How well do first-principles methods describe LaAgOSe (P4/nmm)?

Lattice constant c
- experiment: 9.3 Å
- calculated, DFT-r2SCAN: 9.419 Å
- calculated, DFT-HSE06: 9.398 Å
- calculated, DFT-PBEsol: 9.153 Å

Lattice constant a
- experiment: 4.125 Å
- calculated, DFT-r2SCAN: 4.129 Å
- calculated, DFT-PBEsol: 4.09 Å
- calculated, DFT-HSE06: 4.129 Å